Calculated properties

compound  space group  case  functional  result  observed
Al$_2$SiS  I$\bar{4}$2d, tetragonal  temperature: 300  DFT (r2SCAN)  largest eigenvalue of κ$_{lat}$ (r2SCAN, phonon BTE, T = 300 K) 24.15 W/(m·K); lattice contribution to the thermal conductivity at 300 K (directional average, single isotope per element, r2SCAN + BTE) 24.20 W/(m·K); Γ$_{4ph}$/Γ$_{total}$ of heat-carrying phonons at 300 K (r2SCAN, BTE) 7.8 %; phonon MFP at 50% of cumulative κ$_L$ at 300 K from the Boltzmann transport equation with r2SCAN 110.1 nm; lattice contribution to the thermal conductivity along a at 300 K (Boltzmann transport, r2SCAN functional) 24.15 W/(m·K); phonon thermal conductivity along b at 300 K from r²SCAN Boltzmann transport calculations 24.15 W/(m·K)  -
ZnCu$_2$Ge$_5$P$_8$  C2, monoclinic  temperature: 300  r²SCAN+rVV10  largest eigenvalue of κ$_{lat}$ (r2SCAN, phonon BTE, T = 300 K) 37.94 W/(m·K); lattice contribution to the thermal conductivity at 300 K (directional average, single isotope per element, r2SCAN + BTE) 39.96 W/(m·K); Γ$_{4ph}$/Γ$_{total}$ of heat-carrying phonons at 300 K (r2SCAN, BTE) 9.2 %; phonon MFP at 50% of cumulative κ$_L$ at 300 K from the Boltzmann transport equation with r2SCAN 350.5 nm; lattice contribution to the thermal conductivity along a at 300 K (Boltzmann transport, r2SCAN functional) 37.83 W/(m·K); phonon thermal conductivity along b at 300 K from r²SCAN Boltzmann transport calculations 34.81 W/(m·K)  -
potassium aluminum antimonide KAlSb$_4$  Pnma, orthorhombic  temperature: 300  r²SCAN+rVV10  largest eigenvalue of κ$_{lat}$ (r2SCAN, phonon BTE, T = 300 K) 3.17 W/(m·K); lattice contribution to the thermal conductivity at 300 K (directional average, single isotope per element, r2SCAN + BTE) 1.61 W/(m·K); Γ$_{4ph}$/Γ$_{total}$ of heat-carrying phonons at 300 K (r2SCAN, BTE) 12.5 %; phonon MFP at 50% of cumulative κ$_L$ at 300 K from the Boltzmann transport equation with r2SCAN 16.2 nm; lattice contribution to the thermal conductivity along a at 300 K (Boltzmann transport, r2SCAN functional) 0.82 W/(m·K); phonon thermal conductivity along b at 300 K from r²SCAN Boltzmann transport calculations 3.17 W/(m·K)  -
ZrGeO4  I41/amd  temperature: 300  DFT (r2SCAN)  largest eigenvalue of κ$_{lat}$ (r2SCAN, phonon BTE, T = 300 K) 15.57 W/(m·K); lattice contribution to the thermal conductivity at 300 K (directional average, single isotope per element, r2SCAN + BTE) 14.07 W/(m·K); Γ$_{4ph}$/Γ$_{total}$ of heat-carrying phonons at 300 K (r2SCAN, BTE) 5.1 %; phonon MFP at 50% of cumulative κ$_L$ at 300 K from the Boltzmann transport equation with r2SCAN 35.7 nm; lattice contribution to the thermal conductivity along a at 300 K (Boltzmann transport, r2SCAN functional) 12.99 W/(m·K); phonon thermal conductivity along b at 300 K from r²SCAN Boltzmann transport calculations 12.99 W/(m·K)  -
barium strontium oxide Ba$_2$SrO$_3$  Immm, orthorhombic  -  DFT (r2SCAN)  largest eigenvalue of κ$_{lat}$ (r2SCAN, phonon BTE, T = 300 K) 2.97 W/(m·K)  -
TaK$_2$SbO$_6$  R3, rhombohedral  -  DFT (r2SCAN)  largest eigenvalue of κ$_{lat}$ (r2SCAN, phonon BTE, T = 300 K) 5.99 W/(m·K)  -
GaP$_3$N$_6$  I$\bar{4}$2d, tetragonal  -  DFT (r2SCAN)  largest eigenvalue of κ$_{lat}$ (r2SCAN, phonon BTE, T = 300 K) 38.81 W/(m·K)  -
Ca2GeO4  Pnma  -  DFT (r2SCAN)  largest eigenvalue of κ$_{lat}$ (r2SCAN, phonon BTE, T = 300 K) 8.07 W/(m·K)  -
CuBe3AlO5  R3m  temperature: 300  DFT (r2SCAN)  largest eigenvalue of κ$_{lat}$ (r2SCAN, phonon BTE, T = 300 K) 116.35 W/(m·K); lattice contribution to the thermal conductivity at 300 K (directional average, single isotope per element, r2SCAN + BTE) 92.12 W/(m·K); Γ$_{4ph}$/Γ$_{total}$ of heat-carrying phonons at 300 K (r2SCAN, BTE) 4.4 %; phonon MFP at 50% of cumulative κ$_L$ at 300 K from the Boltzmann transport equation with r2SCAN 53.0 nm; lattice contribution to the thermal conductivity along a at 300 K (Boltzmann transport, r2SCAN functional) 116.35 W/(m·K); phonon thermal conductivity along b at 300 K from r²SCAN Boltzmann transport calculations 116.35 W/(m·K)  -
ZnPt3O7  R-3  temperature: 300  DFT (r2SCAN)  largest eigenvalue of κ$_{lat}$ (r2SCAN, phonon BTE, T = 300 K) 69.36 W/(m·K); lattice contribution to the thermal conductivity at 300 K (directional average, single isotope per element, r2SCAN + BTE) 49.90 W/(m·K); Γ$_{4ph}$/Γ$_{total}$ of heat-carrying phonons at 300 K (r2SCAN, BTE) 7.0 %; phonon MFP at 50% of cumulative κ$_L$ at 300 K from the Boltzmann transport equation with r2SCAN 288.0 nm; lattice contribution to the thermal conductivity along a at 300 K (Boltzmann transport, r2SCAN functional) 69.36 W/(m·K); phonon thermal conductivity along b at 300 K from r²SCAN Boltzmann transport calculations 69.36 W/(m·K)  -
sodium calcium scandium oxide NaCa$_2$ScO$_4$  Cmmm, orthorhombic  temperature: 300, grain: 20  DFT (r2SCAN)  largest eigenvalue of κ$_{lat}$ (r2SCAN, phonon BTE, T = 300 K) 12.40 W/(m·K); lattice contribution to the thermal conductivity at 300 K (directional average, single isotope per element, r2SCAN + BTE) 10.53 W/(m·K); Γ$_{4ph}$/Γ$_{total}$ of heat-carrying phonons at 300 K (r2SCAN, BTE) 10.4 %; phonon MFP at 50% of cumulative κ$_L$ at 300 K from the Boltzmann transport equation with r2SCAN 38.1 nm; lattice contribution to the thermal conductivity along a at 300 K (Boltzmann transport, r2SCAN functional) 9.71 W/(m·K); phonon thermal conductivity along b at 300 K from r²SCAN Boltzmann transport calculations 9.30 W/(m·K)  -
BeTe  P42/mnm  -  DFT (r2SCAN)  largest eigenvalue of κ$_{lat}$ (r2SCAN, phonon BTE, T = 300 K) 37.19 W/(m·K)  -
MoO3  R3  temperature: 300  DFT (r2SCAN)  largest eigenvalue of κ$_{lat}$ (r2SCAN, phonon BTE, T = 300 K) 4.06 W/(m·K); lattice contribution to the thermal conductivity at 300 K (directional average, single isotope per element, r2SCAN + BTE) 3.64 W/(m·K); Γ$_{4ph}$/Γ$_{total}$ of heat-carrying phonons at 300 K (r2SCAN, BTE) 8.0 %; phonon MFP at 50% of cumulative κ$_L$ at 300 K from the Boltzmann transport equation with r2SCAN 12.7 nm; lattice contribution to the thermal conductivity along a at 300 K (Boltzmann transport, r2SCAN functional) 3.41 W/(m·K); phonon thermal conductivity along b at 300 K from r²SCAN Boltzmann transport calculations 3.41 W/(m·K)  -
magnesium cobalt oxide MgCo$_2$O$_4$  Pnma, orthorhombic  -  DFT (r2SCAN)  largest eigenvalue of κ$_{lat}$ (r2SCAN, phonon BTE, T = 300 K) 26.25 W/(m·K); ratio of lattice thermal conductivity to coefficient of linear thermal expansion at 300 K (r2SCAN) 2.00 MW/m  -
zirconium tin oxide ZrSnO$_4$  Cmmm, orthorhombic  temperature: 300  DFT (r2SCAN)  largest eigenvalue of κ$_{lat}$ (r2SCAN, phonon BTE, T = 300 K) 39.65 W/(m·K); lattice contribution to the thermal conductivity at 300 K (directional average, single isotope per element, r2SCAN + BTE) 30.40 W/(m·K); Γ$_{4ph}$/Γ$_{total}$ of heat-carrying phonons at 300 K (r2SCAN, BTE) 3.8 %; phonon MFP at 50% of cumulative κ$_L$ at 300 K from the Boltzmann transport equation with r2SCAN 63.5 nm; lattice contribution to the thermal conductivity along a at 300 K (Boltzmann transport, r2SCAN functional) 25.22 W/(m·K); phonon thermal conductivity along b at 300 K from r²SCAN Boltzmann transport calculations 23.77 W/(m·K)  -
Ge3Te5S  Cc  temperature: 300  DFT (r2SCAN)  largest eigenvalue of κ$_{lat}$ (r2SCAN, phonon BTE, T = 300 K) 0.38 W/(m·K); lattice contribution to the thermal conductivity at 300 K (directional average, single isotope per element, r2SCAN + BTE) 0.29 W/(m·K); Γ$_{4ph}$/Γ$_{total}$ of heat-carrying phonons at 300 K (r2SCAN, BTE) 23.2 %; phonon MFP at 50% of cumulative κ$_L$ at 300 K from the Boltzmann transport equation with r2SCAN 5.2 nm; lattice contribution to the thermal conductivity along a at 300 K (Boltzmann transport, r2SCAN functional) 0.18 W/(m·K); phonon thermal conductivity along b at 300 K from r²SCAN Boltzmann transport calculations 0.32 W/(m·K)  -
YGeAsO$_6$  P312, trigonal  temperature: 300  DFT (r2SCAN)  largest eigenvalue of κ$_{lat}$ (r2SCAN, phonon BTE, T = 300 K) 16.54 W/(m·K); lattice contribution to the thermal conductivity at 300 K (directional average, single isotope per element, r2SCAN + BTE) 15.01 W/(m·K); Γ$_{4ph}$/Γ$_{total}$ of heat-carrying phonons at 300 K (r2SCAN, BTE) 2.8 %; phonon MFP at 50% of cumulative κ$_L$ at 300 K from the Boltzmann transport equation with r2SCAN 41.0 nm; lattice contribution to the thermal conductivity along a at 300 K (Boltzmann transport, r2SCAN functional) 16.54 W/(m·K); phonon thermal conductivity along b at 300 K from r²SCAN Boltzmann transport calculations 16.54 W/(m·K)  -
Ca$_2$Ge$_3$O$_8$  R$\bar{3}$m, rhombohedral  temperature: 300  DFT (r2SCAN)  largest eigenvalue of κ$_{lat}$ (r2SCAN, phonon BTE, T = 300 K) 16.20 W/(m·K); lattice contribution to the thermal conductivity at 300 K (directional average, single isotope per element, r2SCAN + BTE) 15.16 W/(m·K); Γ$_{4ph}$/Γ$_{total}$ of heat-carrying phonons at 300 K (r2SCAN, BTE) 1.9 %; phonon MFP at 50% of cumulative κ$_L$ at 300 K from the Boltzmann transport equation with r2SCAN 60.8 nm; lattice contribution to the thermal conductivity along a at 300 K (Boltzmann transport, r2SCAN functional) 16.20 W/(m·K); phonon thermal conductivity along b at 300 K from r²SCAN Boltzmann transport calculations 16.20 W/(m·K)  -
PbPt2S3  P41212  temperature: 300  DFT (r2SCAN)  largest eigenvalue of κ$_{lat}$ (r2SCAN, phonon BTE, T = 300 K) 2.81 W/(m·K); lattice contribution to the thermal conductivity at 300 K (directional average, single isotope per element, r2SCAN + BTE) 2.53 W/(m·K); Γ$_{4ph}$/Γ$_{total}$ of heat-carrying phonons at 300 K (r2SCAN, BTE) 10.7 %; phonon MFP at 50% of cumulative κ$_L$ at 300 K from the Boltzmann transport equation with r2SCAN 10.6 nm; lattice contribution to the thermal conductivity along a at 300 K (Boltzmann transport, r2SCAN functional) 2.81 W/(m·K); phonon thermal conductivity along b at 300 K from r²SCAN Boltzmann transport calculations 2.81 W/(m·K)  -
ZrSn3O8  P2/m  temperature: 300  DFT (r2SCAN)  largest eigenvalue of κ$_{lat}$ (r2SCAN, phonon BTE, T = 300 K) 39.73 W/(m·K); lattice contribution to the thermal conductivity at 300 K (directional average, single isotope per element, r2SCAN + BTE) 31.61 W/(m·K); Γ$_{4ph}$/Γ$_{total}$ of heat-carrying phonons at 300 K (r2SCAN, BTE) 3.0 %; phonon MFP at 50% of cumulative κ$_L$ at 300 K from the Boltzmann transport equation with r2SCAN 66.4 nm; lattice contribution to the thermal conductivity along a at 300 K (Boltzmann transport, r2SCAN functional) 24.82 W/(m·K); phonon thermal conductivity along b at 300 K from r²SCAN Boltzmann transport calculations 39.73 W/(m·K)  -
AlSiCN  P3m1, trigonal  temperature: 300  DFT (r2SCAN)  largest eigenvalue of κ$_{lat}$ (r2SCAN, phonon BTE, T = 300 K) 325.73 W/(m·K); lattice contribution to the thermal conductivity at 300 K (directional average, single isotope per element, r2SCAN + BTE) 302.65 W/(m·K); Γ$_{4ph}$/Γ$_{total}$ of heat-carrying phonons at 300 K (r2SCAN, BTE) 1.5 %; phonon MFP at 50% of cumulative κ$_L$ at 300 K from the Boltzmann transport equation with r2SCAN 418.5 nm; lattice contribution to the thermal conductivity along a at 300 K (Boltzmann transport, r2SCAN functional) 325.73 W/(m·K); phonon thermal conductivity along b at 300 K from r²SCAN Boltzmann transport calculations 325.73 W/(m·K)  -
chalcopyrite-type ZnGeP$_2$  -  temperature: 300  DFT (r2SCAN)  largest eigenvalue of κ$_{lat}$ (r2SCAN, phonon BTE, T = 300 K) 41.47 W/(m·K); lattice contribution to the thermal conductivity at 300 K (directional average, single isotope per element, r2SCAN + BTE) 45.01 W/(m·K); Γ$_{4ph}$/Γ$_{total}$ of heat-carrying phonons at 300 K (r2SCAN, BTE) 8.7 %; phonon MFP at 50% of cumulative κ$_L$ at 300 K from the Boltzmann transport equation with r2SCAN 503.2 nm; lattice contribution to the thermal conductivity along a at 300 K (Boltzmann transport, r2SCAN functional) 41.38 W/(m·K); phonon thermal conductivity along b at 300 K from r²SCAN Boltzmann transport calculations 41.38 W/(m·K)  thermal conductivity = 35 W/(m K) (in the basal plane, 300 K)
ordered Mg$_{0.5}$Cd$_{0.5}$Sb$_2$  F222, orthorhombic  temperature: 300  r²SCAN+rVV10  largest eigenvalue of κ$_{lat}$ (r2SCAN, phonon BTE, T = 300 K) 2.91 W/(m·K); lattice contribution to the thermal conductivity at 300 K (directional average, single isotope per element, r2SCAN + BTE) 2.39 W/(m·K); Γ$_{4ph}$/Γ$_{total}$ of heat-carrying phonons at 300 K (r2SCAN, BTE) 14.0 %; phonon MFP at 50% of cumulative κ$_L$ at 300 K from the Boltzmann transport equation with r2SCAN 48.4 nm; lattice contribution to the thermal conductivity along a at 300 K (Boltzmann transport, r2SCAN functional) 1.68 W/(m·K); phonon thermal conductivity along b at 300 K from r²SCAN Boltzmann transport calculations 2.51 W/(m·K)  -
Y6WO12  R-3  -  DFT (r2SCAN)  largest eigenvalue of κ$_{lat}$ (r2SCAN, phonon BTE, T = 300 K) 5.41 W/(m·K)  -